Computed values

* tetragonal C12A7 in I-4: revTPSS (remark: without LO-TO splitting) highest zone-center phonon frequency 912 cm-1
* rock-salt niobium monocarbide in Fm-3m: revPBE+D3 (remark: without LO-TO splitting) highest zone-center phonon frequency 556 cm-1; vs experiment: zone-centre TO phonon 17 THz (zone-centre optical mode, TO and LO not distinguished)
* ferroelectric strontium bismuth niobate: PBE+D3 (remark: without LO-TO splitting) highest zone-center phonon frequency 861 cm-1
* YAG (YAG): HSE06+D3 (remark: without LO-TO splitting) highest zone-center phonon frequency 892 cm-1; vs experiment: highest zone-centre phonon 857 cm⁻¹ (garnet, powder, 300 K, Raman spectroscopy)
* monoclinic potassium hexafluoroyttrate in P2₁/c: HSE06+D3 (remark: without LO-TO splitting) highest zone-center phonon frequency 473 cm-1
* delafossite CuInO2 in R-3m: vdW-DF2 (remark: without LO-TO splitting) highest zone-center phonon frequency 592 cm-1; vs experiment: highest zone-centre phonon 678 cm⁻¹ (3-layer polytype, powder, Raman)
* Ta3N5 in Cmcm: PBEsol, harmonic, on the crystal relaxed again in that (remark: without LO-TO splitting) highest zone-center phonon frequency 884 cm-1; vs experiment: Ta3N5 (orthorhombic Ta3N5, Cmcm): highest zone-centre phonon 910 cm⁻¹ (film, 300 K, Raman spectroscopy)
* AlNb₂C MAX phase: LAK (remark: without LO-TO splitting) highest zone-center phonon frequency 619 cm-1
* tetragonal potassium hydrogen difluoride: PET-MAD, harmonic, on a structure that the potential relaxed and DFT didn't (remark: without LO-TO splitting) highest zone-center phonon frequency 1504 cm-1; vs experiment: highest zone-centre phonon 1450 cm⁻¹ (infrared absorption between 90 and 293 K)
* tetragonal tungsten oxytetrachloride in I4: HSE06+D3 (remark: D3 may have made this false; without LO-TO splitting) highest zone-center phonon frequency 868 cm-1
* nine-layer rhombohedral barium ruthenate: PBE+D3 (remark: without LO-TO splitting) highest zone-center phonon frequency 632 cm-1; vs experiment: highest zone-centre phonon 625 cm⁻¹ (9-layer polytype, single crystal, 300 K, Raman scattering)
* K2SO4 in Pnma: revTPSS (remark: without LO-TO splitting) highest zone-center phonon frequency 1133 cm-1; vs experiment: highest zone-centre phonon 1146 cm⁻¹ (powder, Raman)